Calculated properties

At the DFT (PBE) level, rock salt CuO (remark: doubtful) shows a DOS within ~0.2 eV of EF of 0.761 states/eV per atom, a mean Fermi velocity ⟨vF⟩ of 4.534 10⁵ m/s, a Hill-averaged shear modulus GH of 34.40 GPa, an E_Hill of 96.95 GPa, an elastic modulus C11 of 204.8 GPa and an elastic modulus C12 of 164.4 GPa. As measured, CuO (C2/c) has a shear modulus of 47 GPa (polycrystal, measured elastic data extrapolated to full density) and a Young's modulus of 125 GPa (polycrystal, measured elastic data extrapolated to full density).

According to DFT (r2SCAN), TiRh (P4/mmm) (+3.6% biaxial strain in the (001) plane, other dimensions held) has a DOS within ~0.2 eV of EF of 1.266 states/eV per atom, a mean Fermi velocity ⟨vF⟩ of 3.401 10⁵ m/s, an energy relative to the unstrained structure of 45.16 meV/atom and a half-trace of the in-plane stress tensor (compression negative) of 12.96 GPa.

At the RPBE level, face-centered cubic Ti shows a DOS within ~0.2 eV of EF of 1.765 states/eV per atom, a mean Fermi velocity ⟨vF⟩ of 3.263 10⁵ m/s, a Hill-averaged shear modulus GH of 37.81 GPa, an E_Hill of 100.9 GPa, an elastic modulus C11 of 127.3 GPa and an elastic modulus C12 of 88.03 GPa. Experimentally, Ti (P63/mmc) has a shear modulus of 43.4 GPa (single crystal, Hill average of measured single-crystal constants). Experimentally, Ti (hcp, P63/mmc) has a Young's modulus of 116 GPa.

According to DFT (LDA), TiTa₂Nb₂Ru₅ (P4/mmm, No. 123) (pressure: 5 GPa) has a DOS within ~0.2 eV of EF of 0.896 states/eV per atom.

At the DFT (LDA) level, TaRuIrCo (Pmmm, No. 47) shows a DOS within ~0.2 eV of EF of 0.868 states/eV per atom and a mean Fermi velocity ⟨vF⟩ of 3.902 10⁵ m/s.

At the vdW-DF level, MoCd₆ (Fm-3m, No. 225) (remark: doubtful) shows a DOS within ~0.2 eV of EF of 0.489 states/eV per atom and a spin polarisation of the electronic states near the Fermi level of -22.89 %.

According to optB88-vdW, RuB₂ (Pmmn, No. 59) has a DOS within ~0.2 eV of EF of 0.225 states/eV per atom.

At the DFT (PBEsol) level, Li₄CoZnIn₂ (R3m, No. 160) ((10-10) biaxial strain, ε∥ = +1.6%, ε⊥ = 0) shows a DOS within ~0.2 eV of EF of 0.472 states/eV per atom, an energy relative to the unstrained structure of 3.274 meV/atom and a half-trace of the in-plane stress tensor (compression negative) of 2.027 GPa.

At the SCAN level, TiTaWSi₆ (P2, No. 3) (under uniaxial strain of +3% in the [001] direction) shows a DOS within ~0.2 eV of EF of 0.332 states/eV per atom.

According to DFT (PBEsol), NbWS₄ (Cm, No. 8) (ε_biax = -1.2% in the (100) plane) has a DOS within ~0.2 eV of EF of 0.464 states/eV per atom.

According to PBE+D3(BJ), LiCa₂Ga (Fm-3m, No. 225) has a DOS within ~0.2 eV of EF of 0.564 states/eV per atom, a mean Fermi velocity ⟨vF⟩ of 3.513 10⁵ m/s, a Hill-averaged shear modulus GH of 24.04 GPa, an E_Hill of 57.33 GPa, an elastic modulus C11 of 51.62 GPa and an elastic modulus C12 of 20.80 GPa.

According to TPSS, GeHf₃C₃Sn (R3m, No. 160) has a DOS within ~0.2 eV of EF of 0.241 states/eV per atom.

At the DFT (PBEsol) level, NbMo₂CN₂ (P-6m2, No. 187) (ε_biax = -1% in the (11-20) plane) shows a DOS within ~0.2 eV of EF of 0.279 states/eV per atom, an energy relative to the unstrained structure of 5.746 meV/atom and a half-trace of the in-plane stress tensor (compression negative) of -8.763 GPa.

According to revTPSS, HfZr2Nb2N5 (R3m) (+0.8% biaxial strain in the (0001) plane) has a DOS within ~0.2 eV of EF of 0.355 states/eV per atom.

According to DFT (PBE), Hg₂PBr (R-3m, No. 166) has a DOS within ~0.2 eV of EF of 0.331 states/eV per atom and a mean Fermi velocity ⟨vF⟩ of 6.102 10⁵ m/s.

According to DFT (PBE), SbBP2 (P3m1) has a DOS within ~0.2 eV of EF of 0.314 states/eV per atom and a mean Fermi velocity ⟨vF⟩ of 4.017 10⁵ m/s.

According to DFT (r2SCAN), Co₃Au₃Sn₂ (R3m, No. 160) has a DOS within ~0.2 eV of EF of 0.579 states/eV per atom, a spin polarisation of the electronic states near the Fermi level of -48.23 % and a largest local spin magnetic moment μ_spin of 1.886 μB.

According to rev-vdW-DF2, Ge₃Sn₂C₃ (P3m1, No. 156) has a DOS within ~0.2 eV of EF of 0.314 states/eV per atom.

At the revPBE level, RuPdPtNi (Pmmm, No. 47) shows a DOS within ~0.2 eV of EF of 1.509 states/eV per atom and a mean Fermi velocity ⟨vF⟩ of 2.973 10⁵ m/s.

At the WC level, SnGe (P3m1) shows a DOS within ~0.2 eV of EF of 0.122 states/eV per atom.

According to r²SCAN+rVV10, face-centered cubic Ru has a DOS within ~0.2 eV of EF of 1.026 states/eV per atom, a mean Fermi velocity ⟨vF⟩ of 7.134 10⁵ m/s, a Hill-averaged shear modulus GH of 205.0 GPa, an E_Hill of 512.9 GPa, an elastic modulus C11 of 521.4 GPa and an elastic modulus C12 of 254.1 GPa. In the lab, Ru (hcp, P63/mmc) shows a shear modulus of 173 GPa and a Young's modulus of 414 GPa (293 K, static).

According to DFT (LDA), B20 NiSi (P2₁3, No. 198) (ε_biax = -1.6% in the (001) plane) has a DOS within ~0.2 eV of EF of 0.310 states/eV per atom, an energy relative to the unstrained structure of 2.501 meV/atom and a half-trace of the in-plane stress tensor (compression negative) of -2.004 GPa.

According to DFT (LDA), Al₄NPAs₂ (Pmm2, No. 25) has a DOS within ~0.2 eV of EF of 0.203 states/eV per atom.

At the MS2 level, L12 TaIr₃ (Pm-3m, No. 221) shows a DOS within ~0.2 eV of EF of 0.327 states/eV per atom and a mean Fermi velocity ⟨vF⟩ of 6.387 10⁵ m/s.